Q: What does r2SCAN meta-GGA give for NaLa$_{2}$TaO$_{6}$ in R3?
A: The calculated band gap E$_{g}$ is 4.69 eV.

Task: estimate the r2SCAN+rVV10 result for TaNiCu in P$\bar{6}$m2.
Answer: electronic DOS in a window of about ±0.2 eV centered on the Fermi energy 0.650 states/eV per atom, mean magnitude of the group velocity on the Fermi surface 4.624 10⁵ m/s, orientationally averaged unscreened plasma frequency 5.794 eV, unscreened plasma energy in the basal plane 5.266 eV, unscreened plasma frequency along c 6.726 eV and ρ × λ (directional average) 7.832 10⁻¹⁶ Ω m²

Q: What does DFT (PBEsol) give for Hf$_{2}$GaP in P6$_{3}$/mmc?
A: The ΔH$_{f}$ is -0.88 eV per atom.

Task: estimate the PET-OMat-S (machine-learned potential) result for NbZrCN in R3m.
Answer: volume per atom 11.9 Å³/atom

Experiment gives SnO2 (P42/mnm) a volume of 11.91 Å³/atom (diffraction).
Task: estimate the r2SCAN+D3(BJ)-ATM result for fluorite-type tin(IV) oxide in Fm$\bar{3}$m.
Answer: volume per atom 10.8 Å³/atom

Q: What does r2SCAN meta-GGA give for Ba$_{2}$SrCd$_{2}$ in P$\bar{3}$m1?
A: The ρ is 4.582 g cm⁻³, the mean NN distance is 3.470 Å, the lattice parameter along the a axis is 5.796 Å, the cell length c is 7.314 Å and the average Cd-site bond length (11 nearest neighbors) is 3.680 Å.

Q: What does r2SCAN meta-GGA give for MnCoPtNi in Pmmm (+1.5% biaxial strain in the (001) plane)?
A: The calculated band gap E$_{g}$ is 0.00 eV.

Q: What does HSE06 hybrid DFT give for Ta2Co3Ni in R-3m?
A: The ΔH$_{f}$ is 0.19 eV per atom.

Task: estimate the DFT (PBEsol) result for Rb2WOCl5 in I4mm.
Answer: volume per atom 26.3 Å³/atom

Q: What does SevenNet-l3i5 (machine-learned potential) give for LaAuSe$_{2}$ in Pnnm (remark: without LO-TO splitting)?
A: The highest phonon wavenumber at q = 0 (without LO–TO splitting) is 227 1/cm.

Q: What does DD-RSH-CAM give for SiSSe in Ima2?
A: The calculated lowest direct bandgap is 4.213 eV.

Q: What does TPSS give for TaGeSi in I4mm?
A: The ΔH$_{f}$ is -0.35 eV per atom.

Experimentally, unstrained ZnSe (cubic, F-43m) has a band gap of 2.67 eV (300 K).
Task: estimate the AM05 result for zinc monoselenide (uniaxial strain ∥ [001]: +1.5%).
Answer: calculated lowest direct bandgap 1.234 eV

Q: What does rVV10 give for BiInS$_{3}$ in Cmc2$_{1}$?
A: The volume per atom is 27.6 Å³/atom.

Experimentally, BaTi2O5 (C2) has a band gap of 3.4 eV (single crystal, optical absorption edge).
Task: estimate the DSH result for BaTi2O5 in Pmmn.
Answer: calculated band gap E$_{g}$ 6.66 eV

Task: estimate the r2SCAN meta-GGA result for GePtO$_{4}$ in I4$_{1}$md.
Answer: lowest zone-center optical phonon frequency (negative if imaginary) 71.10 1/cm

Q: What does rVV10 give for GeSc$_{2}$STe$_{3}$ in R3m?
A: The volume per atom is 27.1 Å³/atom.

Task: estimate the r2SCAN+rVV10 result for Mg$_{3}$Ir$_{2}$Cu in Cmmm.
Answer: calculated band gap E$_{g}$ 0.00 eV

Task: estimate the MACE-MPA-0 (machine-learned potential) result for Co1 Mn2 Mo1 O6 in R3 (remark: doubtful: it relaxed to a cell whose proportions differ from the given one's by over 8%).
Answer: C$_{11}$ 122.9 GPa, C$_{12}$ 39.64 GPa, C$_{13}$ -10.59 GPa, C$_{33}$ 65.10 GPa and C$_{44}$ 8.15 GPa

Q: What does DFT-LDA give for Al$_{2}$BiSbTe$_{4}$ in P2/m (at a pressure of 2 GPa) (remark: without LO-TO splitting)?
A: The highest phonon wavenumber at q = 0 (without LO–TO splitting) is 263 1/cm.

Q: What does GW (G0W0 from HSE06) give for caesium azide in R$\bar{3}$m?
A: The calculated lowest direct bandgap is 7.020 eV.

Q: What does r2SCAN meta-GGA give for W3Fe in Fm-3m (remark: not the ground state)?
A: The total magnetic moment per atom is 0.54 μ_B/atom.

Q: What does DFT (PBEsol) give for La$_{3}$YSe$_{4}$ in Pm$\bar{3}$m?
A: The polycrystalline P-wave velocity is 4.402 km/s, the transverse elastic wave velocity in the polycrystal is 2.298 km/s and the Debye characteristic temperature from elastic data is 257.4 K.

Q: What does HSE06 hybrid DFT give for TiTa$_{2}$Nb$_{3}$ in P4/mmm?
A: The lowest zone-center optical phonon frequency (negative if imaginary) is 47.09 1/cm.